{"formula": "PtAu2Cl4", "sg": "C2/m", "xc": "HSE06 hybrid DFT", "computed VBM–CBM gap [eV]": 2.71}
{"formula": "CeBr3", "sg": "P63/m", "measured": "CeBr3 (P63/m): optical gap = 3.6 eV (film, lowest absorption peak)", "xc": "HSE06 hybrid DFT", "computed VBM–CBM gap [eV]": 4.34}
{"formula": "KYThTe4", "sg": "P21/m", "xc": "HSE06 hybrid DFT", "computed VBM–CBM gap [eV]": 1.96}
{"formula": "YCuTe2", "sg": "P2/m", "measured": "YCuTe2 (low-temperature trigonal, P-3m1): band gap = 0.6 eV (ceramic)", "xc": "HSE06 hybrid DFT", "computed VBM–CBM gap [eV]": 0.78}
{"formula": "Cu2CdI4", "sg": "I-42m", "xc": "DD-r2SCANH with spin-orbit coupling", "computed VBM–CBM gap [eV]": 2.95}
{"formula": "PaO2F", "sg": "R-3m", "xc": "DD-r2SCANH with spin-orbit coupling", "computed VBM–CBM gap [eV]": 4.77}
{"formula": "FeNbMo2Se8", "sg": "Pmm2", "xc": "r2SCAN+rVV10", "computed VBM–CBM gap [eV]": 0.00}
{"formula": "BeGeN2", "sg": "P41212", "measured": "BeGeN2 (Pmc21): band gap = 4.9 eV (powder, diffuse reflectance)", "xc": "DD-r2SCANH with spin-orbit coupling", "computed VBM–CBM gap [eV]": 5.66}
{"formula": "YHf2N2", "sg": "P-3m1", "xc": "r2SCAN meta-GGA", "computed VBM–CBM gap [eV]": 0.00}
{"formula": "Rb2CuFeF6", "sg": "I4/mmm", "xc": "r2SCAN+U", "computed VBM–CBM gap [eV]": 0.56}
{"formula": "SnBr2", "sg": "Pnma", "measured": "band gap = 3.4 eV (powder, 300 K, diffuse reflectance)", "xc": "DD-RSH-CAM with spin-orbit coupling", "computed VBM–CBM gap [eV]": 3.58}
{"formula": "Cs2TeSe4", "sg": "Cmcm", "xc": "r2SCAN+rVV10", "computed VBM–CBM gap [eV]": 1.15}
{"formula": "Tl2Pb3Se4", "sg": "P-3m1", "xc": "HSE06 hybrid DFT", "computed VBM–CBM gap [eV]": 0.55}
{"formula": "NbIBr3", "sg": "P-1", "xc": "HSE06 hybrid DFT", "computed VBM–CBM gap [eV]": 1.29}
{"formula": "Tl4(CO3)ICl", "sg": "Pmm2", "xc": "r2SCAN+rVV10", "computed VBM–CBM gap [eV]": 2.16}
{"formula": "half-Heusler YPdSb", "sg": "F-43m", "xc": "DFT (PBE)", "computed VBM–CBM gap [eV]": 0.23}
{"formula": "LiY2CuSe4", "sg": "R3m", "xc": "HSE06 hybrid DFT", "computed VBM–CBM gap [eV]": 1.95}
{"formula": "CsPbAlO4", "sg": "I-4", "xc": "DFT (PBE)", "computed VBM–CBM gap [eV]": 1.68}
{"formula": "Cs6Ni2O7", "sg": "C2/m", "xc": "r2SCAN meta-GGA", "computed VBM–CBM gap [eV]": 0.27}
{"formula": "PdTa2S6", "sg": "C2/m", "measured": "PdTa2S6 (C2/m): band gap = 0.82 eV (nanostructure, 3 layers)", "xc": "HSE06 hybrid DFT", "computed VBM–CBM gap [eV]": 0.37}
{"formula": "Ba2ScPaO6", "sg": "Fm-3m", "xc": "r2SCAN meta-GGA", "computed VBM–CBM gap [eV]": 3.82}
{"formula": "BaMgH4", "sg": "Cmcm", "xc": "HSE06 hybrid DFT", "computed VBM–CBM gap [eV]": 3.26}
{"formula": "Lu2RuTe2", "sg": "I-42d", "xc": "HSE06 hybrid DFT", "computed VBM–CBM gap [eV]": 0.00}
{"formula": "NaLuHf2O6", "sg": "R3", "xc": "HSE06 hybrid DFT", "computed VBM–CBM gap [eV]": 6.37}